crystal; symmetry; observed; method; result
Sc2Zr4Sn3N3; C2/c; -; DFT (r2SCAN); "shortest Sc–N bond length 2.25 Å; shortest Zr–N bond length 2.26 Å; shortest Sc–Sn bond length 3.06 Å"
Ti5Ga2Sn; I4/mcm; -; DFT (r2SCAN); "worst-axis ρ0λ 24.3 ×10⁻¹⁶ Ω m²; transport spin polarization 25 %"
LaSeS; I4/mmm; -; DFT (r2SCAN); "interband part of Im ε(ω) at a photon energy of 3 eV 2.1; interband part of Im ε(ω) at a photon energy of 5 eV 7.7"
AcPtBr; P-3m1; -; r2SCAN+rVV10; "platinum 5d occupation number per atom 9.0; centroid of the occupied Pt 5d PDOS (E_VBM = 0) -2.67 eV; actinium 6d occupation number per atom 1.8; actinium 5f occupation number per atom 0.4; centroid of the occupied Ac 5f PDOS (E_VBM = 0) -2.88 eV; bromine 4p occupation number per atom 5.3"
Pd4Zn5Al; C2/m; -; DFT (r2SCAN); "Pd-4d N(EF) per eV per Pd atom 0.18; Zn-3d N(EF) per eV per Zn atom 0.007; Al-3p N(EF) per eV per Al atom 0.39"
Sc2Mg5Zn; Amm2; -; DFT (r2SCAN); "ε′(633 nm) -9.5; Im(ε) at 633 nm 18"
LaGaSnGe; Pmmm; -; DFT (r2SCAN); "interband part of Im ε(ω) at a photon energy of 0.5 eV 83; interband part of Im ε(ω) at a photon energy of 0.75 eV 65; interband part of Im ε(ω) at a photon energy of 1 eV 55; interband part of Im ε(ω) at a photon energy of 1.25 eV 45; interband part of Im ε(ω) at a photon energy of 1.5 eV 36; interband part of Im ε(ω) at a photon energy of 2 eV 20"
MgZn2F6; P-31m; -; DFT (r2SCAN); Eg (r2SCAN, no SOC) 5.31 eV
Rb2IF7; C2/c; -; DFT (r2SCAN); "rubidium 4p occupation number per atom 6.0; centroid of the occupied Rb 4p PDOS (E_VBM = 0) -7.94 eV; iodine 5p occupation number per atom 1.8; centroid of the occupied I 5p PDOS (E_VBM = 0) -6.24 eV; fluorine 2p occupation number per atom 5.6; centroid of the occupied F 2p PDOS (E_VBM = 0) -2.73 eV"
C5H14N2O7Se2V; P21; -; r2SCAN+rVV10; "EFG Vzz (V) 7.28 ×10²¹ V/m²; V quadrupolar asymmetry parameter ηQ 0.06; magnitude of e²qQ/h at the V site 9.15 MHz; maximum vanadium nuclear quadrupole resonance (NQR) frequency 1.96 MHz"
Ba3Y4O9; R32; Ba3Y4O9 (R3): band gap = 5.59 eV (powder, diffuse reflectance); hybrid DFT (HSE06); calculated VBM–CBM gap 4.79 eV
AgPd6Se8; R-3; -; DFT (r2SCAN); "silver 4d occupation number per atom 9.8; band center ε_4d − EF of occupied Ag states -3.93 eV; palladium 4d occupation number per atom 9.0; band center ε_4d − EF of occupied Pd states -3.45 eV; selenium 4p occupation number per atom 4.3; band center ε_4p − EF of occupied Se states -3.65 eV"